DFT results

r²SCAN run on cubic BaO (space group F-43m) finished: shear modulus = 8.9 GPa, modulus of elasticity in tension = 25.3 GPa [measured: BaO (Fm-3m): shear modulus = 35.4 GPa]
r2SCAN+rVV10 run on monoclinic PbGeTeSe (space group Cm) finished: atomic volume = 28 A^3/atom